{"formula": "Ga4Al4Se7S", "sg": "No. 156", "xc": "mBEEF", "hole mass (harmonic mean over directions) [m_e]": 0.768}
{"formula": "wurtzite zinc telluride", "sg": "No. 186", "case": "ε_[11-20] = +2%, uniaxial", "xc": "PET-OMAD-S+D3(BJ) (machine-learned potential)", "energy relative to the unstrained cell [meV/atom]": 2.004, "uniaxial stress, positive in tension [GPa]": 1.210}
{"formula": "Mg2Hg3Zn2Te7", "sg": "No. 160", "xc": "BLYP", "remark": "doubtful: it includes the strain energy of another functional's geometry", "formation energy [eV/atom]": -0.51}
{"formula": "CdPt5Pd2", "sg": "No. 139", "xc": "r²SCAN", "volume [Å³/atom]": 15.5}
{"formula": "K4Na2AsBi", "sg": "P-6m2", "xc": "r²SCAN", "calculated band gap [eV]": 0.39}
{"formula": "CuAgB2Se4", "sg": "No. 82", "case": "+1% equibiaxial strain in (001)", "xc": "BEEF-vdW", "calculated smallest direct gap [eV]": 1.439}
{"formula": "NaHgPbSb", "sg": "No. 216", "xc": "HSE06", "remark": "doubtful: the gap is so narrow that the bands may be crossed or inverted", "calculated smallest direct gap [eV]": 0.484}
{"formula": "TaNb3Ni8", "sg": "P3m1", "case": "+1% biaxial strain in the (10-10) plane", "xc": "r²SCAN", "lattice constant c [Å]": 7.821, "density [g/cm³]": 10.04, "mean distance to the nearest neighbour [Å]": 2.486, "shortest distance from Ta to its first shell of neighbours [Å]": 2.747, "longest distance from Ta to its first shell of neighbours [Å]": 3.042, "strain normal to the (10-10) plane [%]": -0.848}
{"formula": "K2PtCl6-type Rb2MoBr6", "xc": "PBEsol", "formation energy [eV/atom]": -1.27}
{"formula": "KNi2S2", "sg": "No. 139", "xc": "HSE06", "remark": "doubtful: it relaxed to a cell whose proportions differ from the given one's by over 8%", "volume [Å³/atom]": 18.5, "observed": "volume = 18.44 Å³/atom (diffraction)"}
{"formula": "Ca2Ni4AgAs3", "sg": "No. 115", "xc": "PET-OMat-S (machine-learned potential)", "elastic constant C44 [GPa]": 34.70, "Poisson's ratio (Hill average)": 0.347, "longitudinal speed of sound in a polycrystal [km/s]": 4.715, "transverse speed of sound in a polycrystal [km/s]": 2.283, "elastic Debye temperature [K]": 298.2}
{"formula": "ScNbO4", "sg": "I41/amd", "xc": "DD-r2SCANH", "calculated band gap [eV]": 5.85, "observed": "ScNbO4 (monoclinic wolframite-type, P2/c): band gap = 4.8 eV (powder, UV-vis diffuse reflectance)"}